crystal  symmetry  case  theory  remark  result  lab value
VNBr  Cmmm, orthorhombic  at a pressure of 6 GPa  PBE  -  lattice parameter along the a axis 6.306 Å; length of lattice vector b 9.116 Å; lattice parameter c 3.024 Å; density 5.535 g/cm³; average nearest-neighbour interatomic distance 2.098 Å; mean Br-site bond distance (CN = 3) 2.520 Å  -
B1 LaN  -  -  PBEsol  -  lattice parameter along the a axis 5.251 Å; density 7.014 g/cm³; average nearest-neighbour interatomic distance 2.626 Å; minimum first-shell coordination distance d_min of La 2.626 Å; first-shell La bond distance (max.) 2.626 Å  a = 5.3 Å (NaCl type), density = 6.85 g/cm³ (cubic, theoretical density)
Ag3Cu3Sn2  Pm, monoclinic  -  PBE  -  lattice parameter along the a axis 5.185 Å; length of lattice vector b 4.601 Å; lattice parameter c 5.739 Å; density 9.118 g/cm³; average nearest-neighbour interatomic distance 2.787 Å; ∠(a, c) of the conventional cell 91.24 °  -
HfZrCrN3  P3m1  -  r2SCAN  -  lattice parameter along the a axis 3.155 Å; lattice parameter c 7.537 Å; density 9.296 g/cm³; average nearest-neighbour interatomic distance 2.182 Å  -
SnSi3C4  P3m1  -  PBEsol  -  lattice parameter along the a axis 3.199 Å; lattice parameter c 10.54 Å; density 4.465 g/cm³; average nearest-neighbour interatomic distance 1.907 Å; minimum first-shell coordination distance d_min of Sn 2.058 Å; first-shell Sn bond distance (max.) 2.193 Å  -
In7P6As  Imm2, orthorhombic  -1.5% [001] uniaxial strain  PBE  -  lattice parameter along the a axis 4.258 Å; length of lattice vector b 29.79 Å; lattice parameter c 5.892 Å; density 4.730 g/cm³; average nearest-neighbour interatomic distance 2.580 Å; minimum first-shell coordination distance d_min of P 2.571 Å  -
half-Heusler MgNiBi  -  at a pressure of 2 GPa  PBE  -  lattice parameter along the a axis 6.217 Å; density 8.072 g/cm³; average nearest-neighbour interatomic distance 2.692 Å; minimum first-shell coordination distance d_min of Bi 2.692 Å; first-shell Bi bond distance (max.) 2.692 Å; ΔV/V0 -2.834 %  MgNiBi (MgAgAs type, F-43m) at ambient pressure: a = 6.162 Å
Sn3CdO4  C2/m, monoclinic  ε_biax = +2.4% in the (001) plane  rev-vdW-DF2  -  lattice parameter along the a axis 5.014 Å; length of lattice vector b 4.744 Å; lattice parameter c 22.84 Å; density 6.523 g/cm³; average nearest-neighbour interatomic distance 2.192 Å; minimum first-shell coordination distance d_min of Sn 2.150 Å  -
InAlO3  I4/mcm, tetragonal  -  r2SCAN  -  lattice parameter along the a axis 5.249 Å; lattice parameter c 7.163 Å; density 6.387 g/cm³; average nearest-neighbour interatomic distance 1.934 Å  -
In6GaAs7  R3m, rhombohedral  ε_biax = +0.5% in the (0001) plane  PBE  -  lattice parameter along the a axis 4.357 Å; lattice parameter c 74.12 Å; density 5.244 g/cm³; average nearest-neighbour interatomic distance 2.644 Å; minimum first-shell coordination distance d_min of In 2.671 Å; first-shell In bond distance (max.) 2.686 Å  -
Bi2TiAlO6  P4/mmm, tetragonal  at a pressure of 9 GPa  PBE  -  lattice parameter along the a axis 3.839 Å; lattice parameter c 7.645 Å; density 8.679 g/cm³; average nearest-neighbour interatomic distance 2.045 Å; minimum first-shell coordination distance d_min of Bi 2.634 Å; first-shell Bi bond distance (max.) 2.786 Å  -
RbInTi2O6  I-42m, tetragonal  at a pressure of 4 GPa  PBE  -  lattice parameter along the a axis 5.457 Å; lattice parameter c 7.827 Å; density 5.586 g/cm³; average nearest-neighbour interatomic distance 2.075 Å; mean Ti-site bond distance (CN = 6) 1.992 Å  -
PbSnP2  R3m  +1.5% biaxial strain in the (0001) plane  PBE+D3(BJ)  -  lattice parameter along the a axis 4.080 Å; lattice parameter c 26.02 Å; density 5.152 g/cm³; average nearest-neighbour interatomic distance 2.572 Å; minimum first-shell coordination distance d_min of P 2.489 Å; first-shell P bond distance (max.) 2.716 Å  -
CaHoFe4Ge4  P4/mmm, tetragonal  -  PBE  -  lattice parameter along the a axis 3.919 Å; lattice parameter c 10.64 Å  -
K2SiF6  Fm-3m, cubic  ε_biax = -1% in the (111) plane  LDA  -  lattice parameter along the a axis 7.758 Å; density 3.134 g/cm³; average nearest-neighbour interatomic distance 1.927 Å; minimum first-shell coordination distance d_min of K 2.738 Å; first-shell K bond distance (max.) 2.770 Å; εzz (z normal to the (111) plane) 0.881 %  unstrained K2SiF6 (cubic, Fm-3m): density = 2.66 g/cm³; unstrained K2SiF6 (hieratite, Fm-3m): a = 8.133 Å
Ru3IrO8  C2/m, monoclinic  ε_biax = +0.75% in the (001) plane  r2SCAN  -  lattice parameter along the a axis 9.039 Å; length of lattice vector b 6.314 Å; lattice parameter c 4.436 Å; density 8.179 g/cm³; average nearest-neighbour interatomic distance 1.944 Å; minimum first-shell coordination distance d_min of Ru 1.938 Å  -
In3Al3AsSb5  Pm  -  PBEsol  -  lattice parameter along the a axis 7.671 Å; length of lattice vector b 4.425 Å; lattice parameter c 10.84 Å; density 5.005 g/cm³; average nearest-neighbour interatomic distance 2.656 Å; ∠(a, c) of the conventional cell 90.12 °  -
Nd2Ni6As5  I4/mmm, tetragonal  -  PBE  -  lattice parameter along the a axis 4.067 Å; lattice parameter c 25.36 Å  -
double perovskite LiLa2RuO6  -  -1.5% [010] uniaxial strain  PBE  not the ground state  lattice parameter along the a axis 5.584 Å; length of lattice vector b 5.692 Å; lattice parameter c 9.667 Å; density 6.373 g/cm³; average nearest-neighbour interatomic distance 2.070 Å; minimum first-shell coordination distance d_min of Ru 1.967 Å  LiLa2RuO6 (P21/c): a = 5.553, b = 5.601 Å (295 K, powder X-ray diffraction, on the paper's own axes)
TiSSe  Cm, monoclinic  -  PBEsol  -  lattice parameter along the a axis 11.95 Å; length of lattice vector b 6.957 Å; lattice parameter c 6.958 Å; density 4.434 g/cm³; average nearest-neighbour interatomic distance 2.429 Å; ∠(a, c) of the conventional cell 124.6 °  -
A15 Nb3Sn  Pm-3n  at 9 GPa  PBEsol  -  lattice parameter along the a axis 5.178 Å; density 9.509 g/cm³; average nearest-neighbour interatomic distance 2.665 Å; minimum first-shell coordination distance d_min of Sn 2.894 Å; first-shell Sn bond distance (max.) 2.894 Å; ΔV/V0 -4.561 %  Nb3Sn (Pm-3n) at ambient pressure: a = 5.303 Å (diffraction), density = 8.91 g/cm³ (x-ray lattice parameters)
Ge2N2O  Cmc2_1, orthorhombic  ε_biax = -0.8% in the (001) plane  PBEsol  -  lattice parameter along the a axis 9.265 Å; length of lattice vector b 5.738 Å; lattice parameter c 5.134 Å; density 4.607 g/cm³; εzz (z normal to the (001) plane) 0.144 %  Ge2N2O (Cmc21): a = 9.312, b = 5.755, c = 5.105 Å (diffraction, on the paper's own axes)
GeSi3  R3m, rhombohedral  -  PBE  -  lattice parameter along the a axis 3.920 Å; lattice parameter c 19.19 Å; density 3.061 g/cm³; average nearest-neighbour interatomic distance 2.384 Å; minimum first-shell coordination distance d_min of Si 2.367 Å; first-shell Si bond distance (max.) 2.432 Å  -
Li8VO6  R-3  +2.25% biaxial strain in the (0001) plane  PBEsol  -  lattice parameter along the a axis 5.432 Å; lattice parameter c 14.58 Å; density 2.707 g/cm³; average nearest-neighbour interatomic distance 1.935 Å; minimum first-shell coordination distance d_min of Li 1.901 Å; first-shell Li bond distance (max.) 2.476 Å  -
CoNi3Ge2Si2  P4mm, tetragonal  -1.6% [001] uniaxial strain  PBEsol  -  lattice parameter along the a axis 4.511 Å; lattice parameter c 4.685 Å; density 7.602 g/cm³; average nearest-neighbour interatomic distance 2.316 Å; minimum first-shell coordination distance d_min of Ni 2.277 Å; first-shell Ni bond distance (max.) 2.708 Å  -
TaNbTe8  P422, tetragonal  -  PBE  -  lattice parameter along the a axis 6.633 Å; lattice parameter c 6.928 Å; density 7.053 g/cm³; average nearest-neighbour interatomic distance 2.900 Å  -
Zr2WMoS8  P3m1, trigonal  -  PBE+D3(BJ)  -  lattice parameter along the a axis 3.333 Å; lattice parameter c 24.13 Å; density 5.141 g/cm³; average nearest-neighbour interatomic distance 2.484 Å; minimum first-shell coordination distance d_min of S 2.443 Å; first-shell S bond distance (max.) 2.527 Å  -
KCuH2O2  C2, monoclinic  at a pressure of 5 GPa  PBEsol  -  lattice parameter along the a axis 6.886 Å; length of lattice vector b 5.468 Å; lattice parameter c 3.652 Å; density 3.388 g/cm³; average nearest-neighbour interatomic distance 1.393 Å; ΔV/V0 -18.89 %  -
Mo2GeSi3  Amm2, orthorhombic  -  r2SCAN  -  lattice parameter along the a axis 4.572 Å; length of lattice vector b 4.575 Å; lattice parameter c 7.914 Å; density 6.998 g/cm³; average nearest-neighbour interatomic distance 2.600 Å; minimum first-shell coordination distance d_min of Mo 2.606 Å  -
InGa3Sb4  P-43m  -1.5% biaxial strain in the (111) plane  PBE  -  lattice parameter along the a axis 6.268 Å; density 5.472 g/cm³; average nearest-neighbour interatomic distance 2.695 Å; minimum first-shell coordination distance d_min of In 2.796 Å; first-shell In bond distance (max.) 2.811 Å; εzz (z normal to the (111) plane) 0.808 %  -
Pt3CoSi4  P2_1/m, monoclinic  ε_biax = +1% in the (010) plane  PBEsol  -  lattice parameter along the a axis 5.443 Å; length of lattice vector b 3.478 Å; lattice parameter c 11.92 Å; density 11.14 g/cm³; average nearest-neighbour interatomic distance 2.364 Å; minimum first-shell coordination distance d_min of Si 2.311 Å  -
W2CSi  R-3m, rhombohedral  -  r2SCAN  -  lattice parameter along the a axis 2.902 Å; lattice parameter c 20.72 Å; density 13.44 g/cm³; average nearest-neighbour interatomic distance 2.280 Å; minimum first-shell coordination distance d_min of Si 2.707 Å; first-shell Si bond distance (max.) 2.902 Å  -